compound & space group & case & method & remark & result & experimental value \\
\hline
IrZnGa & P-62m & - & LDA & doubtful: it includes the strain energy of another functional's geometry & E$_{f}$ -0.28 eV atom⁻¹ & - \\
SrAg$_{2}$Y & Fm$\bar{3}$m & - & LDA & - & E$_{f}$ -0.23 eV atom⁻¹ & - \\
SrB$_{2}$PtO$_{6}$ & R$\bar{3}$ & biaxially strained by +1% in the (11$\bar{2}$0) plane & r2SCAN & - & elastic strain energy 1.434 meV per atom; mean in-plane stress σ$_{∥}$ (positive = tensile) 1.980 GPa & - \\
SnSi2 & P2/m & - & r2SCAN & - & cell volume per atom 24.6 Å3/atom & - \\
Mg$_{2}$NiZn & Fm$\bar{3}$m & - & vdW-DF-C09 & - & E$_{f}$ -0.08 eV atom⁻¹ & - \\
InAl$_{2}$As$_{2}$Sb & Cm & - & PBEsol & - & cell volume per atom 26.5 Å3/atom & - \\
CsBaSbBr6 & P312 & - & PET-OMAD-S (machine-learned potential) & - & bulk elastic modulus 8 GPa & - \\
YGe$_{3}$ & Cmcm & uniaxial strain ∥ [010]: +2%, transverse dimensions constant & PBEsol & without LO-TO splitting & ω$_{max}$(Γ) 241 1/cm & - \\
ZnPbAs$_{2}$ & R3m & with the lattice vectors of ZnSnAs$_{2}$ & HSE06 & - & DOS near E$_{F}$ (about ±0.2 eV) 0.046 states/eV per atom & - \\
SrPd$_{2}$In & R$\bar{3}$m & - & HSE06 & - & DOS near E$_{F}$ (about ±0.2 eV) 0.399 states/eV per atom; mean Fermi speed 7.886 10⁵ m/s & - \\
magnesium telluride & R3m & under an applied pressure of 1.5 GPa & PET-OMat-S (machine-learned potential) & - & lattice thermal conductivity at 300 K, averaged over x, y and z 7.147 W/mK; lattice contribution to the thermal conductivity normal to the c axis at 300 K 7.165 W/mK; lattice thermal conductivity in the c direction at 300 K 7.111 W/mK; direction-averaged lattice contribution to the thermal conductivity at 300 K with every element isotopically pure 7.345 W/mK & - \\
RuPdP & F-43m & - & LDA & without LO-TO splitting & ω$_{max}$(Γ) 343 1/cm & - \\
TiSiC$_{2}$ & R3m & under uniaxial strain of +0.5% in the [0001] direction & sX-LDA & - & computed min. direct gap 1.922 eV & - \\
Ta$_{4}$GaC$_{2}$As & P$\bar{6}$m2 & - & SCAN & - & cell volume per atom 14.0 Å3/atom & - \\
InCuSb$_{2}$ & Cmmm & - & r2SCAN & - & DOS near E$_{F}$ (about ±0.2 eV) 0.429 states/eV per atom; ħω_p (directional average) 6.625 eV; direction-averaged ρλ 11.59 10⁻¹⁶ Ω m² & - \\
Yb2O2Se & P-3m1 & - & r2SCAN & without LO-TO splitting & ω$_{max}$(Γ) 444 1/cm & - \\
ScAlN$_{2}$ & I4$_{1}$/amd & biaxially strained by +1.5% in the (001) plane & PBE0 & - & computed min. direct gap 2.820 eV & - \\
NiCu3In2 & P-3m1 & +1.2% biaxial strain in the (10-10) plane & r2SCAN & - & cell volume per atom 14.5 Å3/atom & - \\
wurtzite zinc telluride & - & biaxially strained by -1.2% in the (10$\bar{1}$0) plane & HSE06 & - & computed band gap 2.34 eV & ZnTe (P63mc): band gap 2.3 eV (nanostructure, micro-photoluminescence of single nanowires at room temperature) \\
La$_{2}$CuZnSi$_{2}$ & P$\bar{6}$m2 & - & MS2 & - & computed band gap 0.00 eV & - \\
NiAs-type niobium monosulfide & P6$_{3}$/mmc & biaxially strained by -3% in the (10$\bar{1}$0) plane & LDA & - & DOS near E$_{F}$ (about ±0.2 eV) 0.571 states/eV per atom; mean Fermi speed 5.659 10⁵ m/s; elastic strain energy 28.01 meV per atom; mean in-plane stress σ$_{∥}$ (positive = tensile) -10.38 GPa & - \\
AgGaC$_{4}$N$_{4}$ & P$\bar{4}$3m & - & WC & - & cell volume per atom 23.0 Å3/atom & - \\
3R-molybdenum disulfide & R3m & under an applied pressure of 2 GPa & optPBE-vdW & - & cell volume per atom 17.9 Å3/atom & MoS2 (R3m) at ambient pressure: volume 17.73 Å³/atom (diffraction) \\
RuCuP & F-43m & on the lattice of RuPdP & BLYP & - & lowest zone-center optical phonon frequency (negative if imaginary) 163.5 1/cm & - \\